{"compound": "ScAsO3", "space_group": "R3m", "method": "r2SCAN", "bulk modulus B [GPa]": 93}
{"compound": "Ti3VRh4", "space_group": "I4/mmm", "method": "PET-OMat-S (machine-learned potential)", "mean atomic volume [A^3/atom]": 14.7}
{"compound": "Mo3Ru2Cu3", "space_group": "R32", "method": "MACE-MPA-0 (machine-learned potential)", "Hill-averaged shear modulus G_H [GPa]": 59.17, "VRH Young's modulus [GPa]": 164.1, "C11 [GPa]": 320.8, "C12 [GPa]": 204.2, "C13 [GPa]": 212.2, "C33 [GPa]": 270.6}
{"compound": "Co6NiTa2V2", "space_group": "P3m1", "method": "PBEsol", "mean density of states in a window of roughly ±0.4 eV centred on E_F [states/eV per atom]": 0.929}
{"compound": "UCo2Ge2", "space_group": "I4/mmm", "system": "+2.4% (001) biaxial strain", "method": "PBEsol", "remark": "doubtful", "mean density of states in a window of roughly ±0.2 eV centred on E_F [states/eV per atom]": 1.670, "spin polarisation in the vicinity of the Fermi level [%]": 66.49, "maximum site-projected spin moment [μB]": 1.535, "elastic strain energy [meV atom⁻¹]": 8.563}
{"compound": "Ca2AgBiTe4", "space_group": "P2/m", "method": "r2SCAN", "polycrystalline transverse sound velocity [km s⁻¹]": 1.878, "elastic Debye temperature θ_D [K]": 197.5}
{"compound": "HfRhIn5", "space_group": "P4/mmm", "method": "HSE06", "bulk modulus B [GPa]": 94}
{"compound": "TiSn2S6", "space_group": "R-3", "method": "HSE06+D3(BJ)", "mean atomic volume [A^3/atom]": 20.8}
{"compound": "LiCd2InSe4", "space_group": "I-42m", "system": "-3% (001) biaxial strain", "method": "PET-OMat-S (machine-learned potential)", "mean atomic volume [A^3/atom]": 27.8}
{"compound": "FeNi9Cu2", "space_group": "P4/mmm", "method": "EAM (force field)", "mean atomic volume [A^3/atom]": 11.1}
{"compound": "β-cristobalite-type GeO2", "space_group": "I-42d", "method": "PBEsol", "mean atomic volume [A^3/atom]": 16.1, "measured": "GeO2 (P42/mnm): volume 9.26 Å³/atom (diffraction)"}
{"compound": "AgTlSiSe4", "space_group": "I-4", "method": "r2SCAN", "C33 [GPa]": 42.46, "C44 [GPa]": 21.18, "ν_H": 0.273, "polycrystalline longitudinal sound velocity [km s⁻¹]": 3.015, "polycrystalline transverse sound velocity [km s⁻¹]": 1.685, "elastic Debye temperature θ_D [K]": 187.3}